{"formula": "BaCuSeF", "sg": "No. 129", "observed": "a = 4.239, c = 9.122 Å", "xc": "AM05", "a [Å]": 4.182, "unit-cell parameter c [Å]": 9.089}
{"formula": "wolframite-type magnesium tungsten oxide", "sg": "No. 13", "observed": "bulk modulus = 160 GPa (wolframite, powder, high-pressure x-ray diffraction)", "xc": "DFT (LDA)", "bulk elastic modulus [GPa]": 157}
{"formula": "antifluorite dimagnesium germanide", "sg": "No. 225", "observed": "formation enthalpy = -27.53 kcal/mol (298 K)", "xc": "MACE-MPA-0 (a learned potential that was trained on PBE), at its own relaxed structure and not DFT's", "E_form [eV per atom]": -0.27}
{"formula": "gamma-caesium lead iodide", "sg": "No. 62", "case": "r2SCAN+rVV10 optimized structure", "xc": "G0W0 from PBE", "calculated direct gap E_g^dir [eV]": 2.83}